* ZnAl2 [P-3m1], Ga substituting for Zn, under -3% of biaxial strain in the (0001) plane ({111} on the underlying cubic axes), 1 in 9: DFT-PBE (remark: doubtful) electronic DOS in a window of about ±0.4 eV centered on the Fermi energy 0.335 states/eV per atom
* AlBAs2(11-20) slab [R3m], 5.5 Å thin film: DFT-r2SCAN (remark: doubtful: it includes the strain energy of another functional's geometry) surface energy γ 0.7 J m⁻²
* cubic Ti2C(001) slab, 8.6 Å thin film: SevenNet-0 (machine-learned potential) surface energy γ 1.8 J m⁻²
* Mo3InSe3(0001) slab [P63/m], 11.2 Å thin film: DFT-PBEsol work function 4.5 eV
* 2H-SnS2 [P-3m1], atomically thin sheet, 4L: HSE06@PBE conduction band minimum below the vacuum level 5.0 eV [observed: SnS2 (P-3m1): electron affinity = 4.2 eV]
* CsCl-type RuZr: SevenNet-l3i5 (machine-learned potential) V/N 18 Å3/atom [observed: volume = 17.16 Å³/atom (diffraction)]
* VTiSi2 [Pmmm], neutral v_Ti, calculated in a cell of 32 atoms: DFT-r2SCAN electronic DOS in a window of about ±0.4 eV centered on the Fermi energy 0.629 states/eV per atom
* ordered In0.6Al0.2Ga0.2P [Cm]: HSE06@PBE calculated energy gap 1.9 eV
* fcc Au: LDA (VWN) electronic DOS in a window of about ±0.2 eV centered on the Fermi energy 0.285 states/eV per atom, mean Fermi velocity ⟨vF⟩ 13.32 10⁵ m/s
* MgZnSe2 [R3m], (11-20) surface, 6.2 Å film: PBE+D3 ionisation energy 5.7 eV
* ZnSiO3 [Imm2], N_O (site 3 of 4), 1/30 substitution: r2SCAN+D3(BJ) (remark: doubtful: it includes the strain energy of another functional's geometry) substitution energy E_sub 4.4 eV
* PdNiSi2 [P21/m]: PET-OMat-S (machine-learned potential) V/N 14 Å3/atom
* Cu2Al3 [P-3m1], neutral Al-on-Cu antisite, 30-atom cell: DFT-PBE mean radial displacement of the defect's first coordination shell (positive outward) 0.050 Å, largest host-atom relaxation distance 0.136 Å
* NbWSe4 [P-6m2]: optB88-vdW electronic DOS in a window of about ±0.4 eV centered on the Fermi energy 0.402 states/eV per atom
* 1T-HfS2 [P-3m1], sheet, 2 layers: PBE+D3(BJ) energy of cleavage 0.4 J m⁻²
* InAlPAs [R3m], (11-20) surface, 6.2 Å film: HSE06@PBE ionisation energy 5.7 eV
* LaCuOSe [P4/nmm]: DFT-r2SCAN unit-cell edge length a 4.054 Å, c lattice constant 8.816 Å, D_calc 6.816 g/cm^3, mean nearest-neighbour (NN) spacing 2.441 Å, minimum nearest-neighbour distance 2.374 Å [observed: a = 4.067, c = 8.797 Å (powder, X-ray diffraction)]
* IrCuAl4 [I422], neutral O_i, calculated in a cell of 24 atoms: SCAN electronic DOS in a window of about ±0.4 eV centered on the Fermi energy 0.341 states/eV per atom
* stishovite (SiO2) [P42/mnm], (110) surface, 6.0 Å film: DFT-PBE surface energy γ 0.8 J m⁻² [observed: SiO2 (amorphous): mean surface energy = 0.259 J/m² (296 K, heat of solution)]
* InTe, (110) slab, thickness ≈ 13 Å: revPBE electronic DOS in a window of about ±0.2 eV centered on the Fermi energy 0.476 states/eV per atom
* Sr2CuO3(010) slab [Immm], 5.9 Å thin film: DFT-PBEsol work function 3.4 eV
* GeSiO4 [C2221], Sb substituting for Ge, 1 in 4: RPBE M_tot per cell 1 μB, largest atomic spin magnetic moment 0.198 μB
* In2GaAl3Sb6 [Cm], Te_Sb (site 3 of 6), x_Te = 16.7%: DFT (LDA) calculated max. energy gap near EF 0.321 eV, calculated energy separation between the highest filled and lowest empty states 0.000 eV
* PdPt3Ge2Si2 [Pm]: DFT-PBEsol electronic DOS in a window of about ±0.4 eV centered on the Fermi energy 0.271 states/eV per atom